Computed values

| Compound | Symmetry | Case | Theory | Remark | Result | lab value |
|---|---|---|---|---|---|---|
| monoclinic K<sub>2</sub>TeBr<sub>6</sub> | P2<sub>1</sub>/c | - | TM | - | computed largest E<sub>g</sub> near the Fermi energy 2.466 eV; computed energy gap between occupied and unoccupied states 2.466 eV | optical gap = 2.17 eV (optical) |
| tetragonal InAl<sub>2</sub>BN<sub>4</sub> | P-42m | Ti-for-In substitution (Ti<sub>In</sub>), substituted fraction x = 1/8 | r2SCANh | doubtful: the moment doesn't fit the electron count, so bands are partly filled on this k-mesh | computed largest E<sub>g</sub> near the Fermi energy 3.007 eV; computed energy gap between occupied and unoccupied states 0.000 eV; total spin moment m<sub>s</sub> of the cell 0.750 μ_B; highest spin moment of any atom 0.039 μ_B | - |
| monoclinic Pb<sub>4</sub>SeTe<sub>3</sub> | C2/m | neutral Te vacancy (V<sub>Te</sub>) (site 1 of 3), supercell size: 48 atoms | HSE06 | doubtful | computed largest E<sub>g</sub> near the Fermi energy 0.363 eV | - |
| monoclinic GeSiN<sub>2</sub>O | Pc | Se-for-O substitution (Se<sub>O</sub>) (next to 1 Ge and 1 Si), substituted fraction x = 1/8 | MS-B86bl | - | computed largest E<sub>g</sub> near the Fermi energy 2.682 eV; computed energy gap between occupied and unoccupied states 2.682 eV | - |
| orthorhombic MgZn<sub>2</sub>SSe<sub>2</sub> | Imm2 | Cl-for-Se substitution (Cl<sub>Se</sub>) (next to 4 Zn), substituted fraction x = 1/10 | PBEsol | - | computed largest E<sub>g</sub> near the Fermi energy 1.683 eV; computed energy gap between occupied and unoccupied states 0.000 eV | - |
| zincblende MgSe | F-43m | Ge-for-Mg substitution (Ge<sub>Mg</sub>), substituted fraction x = 1/27 | HSE06 | - | computed largest E<sub>g</sub> near the Fermi energy 2.138 eV; computed energy gap between occupied and unoccupied states 2.138 eV | undoped MgSe (zinc blende, F-43m): band gap = 4.05 eV (300 K) |
| trigonal Pb<sub>6</sub>S<sub>5</sub>Te | P-3m1 | - | HSE06 | - | computed largest E<sub>g</sub> near the Fermi energy 0.918 eV; computed energy gap between occupied and unoccupied states 0.918 eV | - |
| triclinic BaPdI<sub>4</sub>O<sub>12</sub> | P1 | F-for-O substitution (F<sub>O</sub>) (site 4 of 12), doped with 4.17% fluorine | HSEsol | - | computed largest E<sub>g</sub> near the Fermi energy 1.669 eV; computed energy gap between occupied and unoccupied states 1.669 eV; total spin moment m<sub>s</sub> of the cell 1 μ_B; highest spin moment of any atom 0.464 μ_B | undoped BaPdI4O12 (P1): band gap = 1.97 eV (UV-vis diffuse reflectance) |
| Sb4O5Br2 | P21/c | neutral H interstitial, 44-atom cell | PBEsol | - | computed largest E<sub>g</sub> near the Fermi energy 2.116 eV; computed energy gap between occupied and unoccupied states 0.000 eV | undoped Sb4O5Br2 (P21/c): band gap = 3.4 eV (powder, UV-vis absorption edge) |
| stannite Cu<sub>2</sub>CdSiTe<sub>4</sub> | - | - | mBEEF | - | computed largest E<sub>g</sub> near the Fermi energy 0.759 eV; computed energy gap between occupied and unoccupied states 0.759 eV | - |
| GdNbO4 | C2/c | - | r2SCAN+SOC | - | computed largest E<sub>g</sub> near the Fermi energy 3.955 eV; computed energy gap between occupied and unoccupied states 3.955 eV | optical gap = 4.93 eV (from a fit that allows for excitons, at an unstated temperature, by diffuse reflectance, on a powder) |
| rhombohedral Sr<sub>3</sub>B<sub>2</sub>O<sub>6</sub> | R-3c | - | B3LYP | - | computed largest E<sub>g</sub> near the Fermi energy 6.587 eV; computed energy gap between occupied and unoccupied states 6.587 eV | - |
| triclinic Ga<sub>8</sub>Te<sub>3</sub>Se<sub>4</sub>S | P1 | - | PBE0 | - | computed largest E<sub>g</sub> near the Fermi energy 1.670 eV; computed energy gap between occupied and unoccupied states 1.670 eV | - |
| cubic Mg<sub>2</sub>Si (magnesium silicide) | Fm-3m | - | MS2 | - | computed largest E<sub>g</sub> near the Fermi energy 0.474 eV; computed energy gap between occupied and unoccupied states 0.474 eV | band gap = 0.77 eV (extrapolated to 0 K) |
| triclinic VS<sub>2</sub>N<sub>3</sub>Cl<sub>2</sub> | P-1 | - | r2SCAN+D3(BJ) | - | computed largest E<sub>g</sub> near the Fermi energy 0.834 eV; computed energy gap between occupied and unoccupied states 0.834 eV | - |
| monoclinic Ga<sub>2</sub>Te<sub>5</sub> (gallium telluride) | C2/m | neutral Te antisite on the Ga site (Te<sub>Ga</sub>), supercell size: 35 atoms | r2SCAN+D3(BJ) | - | computed largest E<sub>g</sub> near the Fermi energy 0.566 eV; computed energy gap between occupied and unoccupied states 0.000 eV | Ga2Te5 (I4/m): smallest direct gap = 1.36 eV (film, optical absorption corrected for scattering) |
| monoclinic MgBeSe<sub>2</sub> (magnesium beryllium selenide) | Cm | neutral Mg vacancy (V<sub>Mg</sub>) (site 2 of 2), supercell size: 48 atoms | r2SCANh | - | computed largest E<sub>g</sub> near the Fermi energy 2.682 eV; total spin moment m<sub>s</sub> of the cell 2 μ_B; highest spin moment of any atom 0.410 μ_B | - |
| orthorhombic BaPbHf<sub>2</sub>O<sub>6</sub> (barium lead hafnium oxide) | Amm2 | Sb-for-Pb substitution (Sb<sub>Pb</sub>), substituted fraction x = 1/4 | HISS | - | computed largest E<sub>g</sub> near the Fermi energy 3.155 eV; computed energy gap between occupied and unoccupied states 2.056 eV; total spin moment m<sub>s</sub> of the cell 1 μ_B; highest spin moment of any atom 0.170 μ_B | - |
| monoclinic Li<sub>4</sub>NbFe<sub>3</sub>O<sub>12</sub> (lithium niobium iron oxide) | P2 | - | HSE06 | not the ground state | computed largest E<sub>g</sub> near the Fermi energy 1.149 eV; computed energy gap between occupied and unoccupied states 1.149 eV; highest spin moment of any atom 2.701 μ_B | - |
| W4S7Te | Pm | Se substituting for S (site 7 of 7), 1 in 28 | GFN1-xTB (tight binding) | - | computed largest E<sub>g</sub> near the Fermi energy 1.269 eV; computed energy gap between occupied and unoccupied states 1.269 eV | - |
| enargite-type Cu<sub>3</sub>PSe<sub>4</sub> | - | vanadium-for-Cu substitution (site 1 of 2), substituted fraction x = 1/12 | HISS | - | computed largest E<sub>g</sub> near the Fermi energy 1.328 eV; computed energy gap between occupied and unoccupied states 1.328 eV | undoped Cu3PSe4 (Pmn21): band gap = 1.35 eV (optical band gap) |
| rhombohedral Cd<sub>7</sub>STe<sub>6</sub> | R3m | - | r2SCANh | - | computed largest E<sub>g</sub> near the Fermi energy 1.293 eV; computed energy gap between occupied and unoccupied states 1.293 eV | - |
| tetragonal Hg<sub>7</sub>STe<sub>6</sub> | I-4m2 | - | PBE0 | - | computed largest E<sub>g</sub> near the Fermi energy 0.400 eV; computed energy gap between occupied and unoccupied states 0.400 eV | - |
| 2H-YCuO2 | P63/mmc | Sr substituting for Y, 1 in 8 | r2SCAN+SOC | - | computed largest E<sub>g</sub> near the Fermi energy 3.097 eV; computed energy gap between occupied and unoccupied states 0.000 eV | undoped YCuO2 (phase not stated): optical gap = 3.5 eV |